Calculated properties

Task: estimate the rSCAN result for YSi2 (P6/mmm).
Answer: atomic volume 19.0 Å^3/atom
Experiment gives YSi2 (P6/mmm) a volume of 17.53 Å³/atom (diffraction).

Q: What does r²SCAN give for trigonal TaVN (P3m1)?
A: The room-temperature resistivity is 18.2 μΩ cm.